At the PET-MAD-S 1.6 (machine-learned potential) level, AsPTa [Cm] shows an E$_{form}$ of -0.62 eV/atom.

According to DFT (PBE), Cu$_{2}$LiP$_{2}$ [I4/mmm] has a cell parameter a of 3.911 angstrom and a unit-cell edge length c of 9.557 angstrom. When it is measured, a = 3.887, c = 9.55 Å (diffraction).

At the SevenNet-0 (machine-learned potential) level, the (100) face of ordered Ga$_{0.2}$Al$_{0.8}$P [I$\bar{4}$] (17.4 Å film) shows a surface energy σ of 1.33 J/m^2.

According to DFT-LDA, willemite-II N$_{4}$Si$_{3}$ [I$\bar{4}$3d] (remark: doubtful) has an orientationally averaged effective hole mass (harmonic average) of 1.308 m₀.

At the optB88-vdW level, sudburyite (PdSb) [P6$_{3}$/mmc] shows an electronic DOS in a window of about ±0.2 eV centered on the Fermi energy of 0.415 states/eV per atom and a mean carrier speed at the Fermi energy of 8.630 10⁵ m/s.

At the r2SCAN meta-GGA level, CdClHO [P6$_{3}$mc] shows a calculated maximum gap around the Fermi energy of 3.093 eV and a calculated gap between the highest occupied and lowest unoccupied levels of 3.093 eV.

At the DFT (PBEsol) level, the (110) surface of RuCoSi4 [C2/m] (3.6 Å film) shows a surface energy σ of 2.01 J/m^2.

At the PBE+D3(BJ) level, a 2D slab of CdClHgP [R3m] (2 layers) (remark: doubtful: the k-mesh, or the interpolation on it, may be too coarse) shows a work function of 4.26 eV.

According to SevenNet-l3i5 (machine-learned potential), ordered Hf$_{0.5}$Zr$_{0.5}$SnO$_{4}$ [P$\bar{1}$] has a modulus of rigidity (Hill average) of 83.90 GPa, a Hill-averaged Young's modulus of 219.4 GPa, a max. Γ phonon freq. (computed cell) of 739.5 1/cm and an excess enthalpy over a mechanical mixture of C2/m HfZr$_{3}$O$_{8}$ and C2/m HfSn$_{3}$O$_{8}$ of 15.38 meV per atom.

According to r2SCAN+D3(BJ), a neutral V$_{\mathrm{Zn}}$ center in ordered Mg$_{0.5}$Zn$_{0.5}$O [P3m1] (under +2% of biaxial strain in the (0001) plane, 36-atom cell) has a total magnetic moment per cell of 2 μB and a max. atomic spin moment m$_{s}$ of 0.280 μB.

At the DFT (PBEsol) level, the (110) surface of Ru3Ag [P4/mmm] (5.7 Å film) shows a work function of 4.83 eV.

According to MACE-MPA-0 (machine-learned potential), a neutral Sb-on-Al antisite in AlSb [F-43m] (32-atom cell, Sb-rich) has a defect formation enthalpy ΔH$_{f}$ of 0.86 eV.

According to RPBE, the (010) face of ordered Sn$_{0.25}$Si$_{0.75}$ [Fmm2] (4.8 Å film, hydrogen-capped) has an electron affinity χ of 3.61 eV.

At the DFT (PBE) level, PtPdNi2 [Pmmm] shows a lowest zone-center optical phonon frequency (negative if imaginary) of 84.34 1/cm.

At the revPBE level, AlNi [P4/mmm] (remark: doubtful: the cell and its end members may not have kept one structure) shows a ΔH$_{mix}$ from the Fm$\bar{3}$m end members Al and Ni of -650.1 meV per atom.

According to DFT (PBE), an Y$_{\mathrm{La}}$ center in B$_{6}$La [Pm$\bar{3}$m] (1 in 8) has an electronic DOS in a window of about ±0.4 eV centered on the Fermi energy of 0.119 states/eV per atom.

At the PET-OMat-S (machine-learned potential) level, the (11$\bar{2}$0) face of ordered InP$_{0.5}$Sb$_{0.5}$ [R3m] (8.8 Å film) shows a surface energy σ of 0.35 J/m^2.

According to DFT (PBEsol), the (010) face of MoTi [Cmmm] (9.2 Å film) has a surface energy σ of 2.38 J/m^2.

According to DFT (PBE), the (10$\bar{1}$0) face of MoN$_{2}$Ta [P$\bar{3}$m1] (5.0 Å film) (remark: doubtful: it includes the strain energy of another functional's geometry) has a surface energy σ of 1.83 J/m^2.

According to r2SCAN meta-GGA, the (001) face of face-centered cubic Yb (16.1 Å film) has an average nearest-neighbour interatomic distance of 3.799 angstrom, a distance between the top and bottom atomic planes of the slab of 13.54 angstrom and a shortest nearest-neighbor distance of 3.799 angstrom.

According to DFT (PBEsol), a neutral Mg vacancy (site 3 of 3) in Mg5ZnO6 [Cmmm] (24-atom cell) (remark: doubtful: the moment doesn't fit the electron count, so bands are partly filled on this k-mesh) has a calculated maximum gap around the Fermi energy of 3.419 eV and a calculated gap between the highest occupied and lowest unoccupied levels of 0.000 eV.

At the DFT (PBEsol) level, Ga3PAs2 [Imm2] shows a cell volume per atom of 21.8 Å³/atom.

According to DFT (PBEsol), the (0001) face of Ge$_{2}$V [P6$_{2}$22] (6.6 Å film) has a work function of 4.35 eV.

At the r2SCAN meta-GGA level, a neutral Ni-on-As antisite (site 3 of 4) in Co3Ni3P2As4 [Cm] (24-atom cell) shows an electronic DOS in a window of about ±0.4 eV centered on the Fermi energy of 0.535 states/eV per atom.

According to MACE-MPA-0 (machine-learned potential), ordered Ta$_{0.6}$Nb$_{0.4}$ [C2/m] has a lowest zone-center optical phonon frequency (negative if imaginary) of 98.99 1/cm.

According to SevenNet-l3i5 (machine-learned potential), the (11$\bar{2}$0) face of AlAs$_{2}$B [R3m] (5.6 Å film) has a surface energy σ of 0.39 J/m^2.

At the r2SCAN meta-GGA level, CuO$_{3}$Si [Cm] shows a calculated energy band gap of 0.00 eV. In experiments on CuO3Si (dehydrated dioptase, R-3), the band gap is 3.52 eV (powder, 300 K, UV-VIS reflectance).

According to revPBE, the (100) face of HfO$_{6}$SnSr$_{2}$ [I4/m] (8.5 Å film) has an ionization potential (IP) of 5.52 eV.

At the DFT (PBE) level, a (110)-oriented slab of ClK (about 9 Å thick, with Na for the outermost K) shows an ionization potential (IP) of 6.34 eV.

According to SCAN, the (001) face of KSbSe$_{2}$ [P2/c] (18.8 Å film) (remark: doubtful: it includes the strain energy of another functional's geometry) has a surface energy σ of 0.16 J/m^2.

At the DFT-LDA level, F substituting for O (next to 2 Fe) in Ba2FeNbO6 [P4/mmm] (8.33% F) (remark: not the ground state) shows an electronic DOS in a window of about ±0.4 eV centered on the Fermi energy of 0.262 states/eV per atom, a spin polarization ratio near the Fermi energy of -40.26 %, a total magnetic moment per cell of 7.794 μB and a max. atomic spin moment m$_{s}$ of 3.065 μB.

According to DFT (PBEsol), Mg2Hf2ZrTiO10 [Cm] has an excess enthalpy over a mechanical mixture of Amm2 MgHfTiO$_{5}$ and Amm2 MgHfZrO$_{5}$ of 3.221 meV per atom.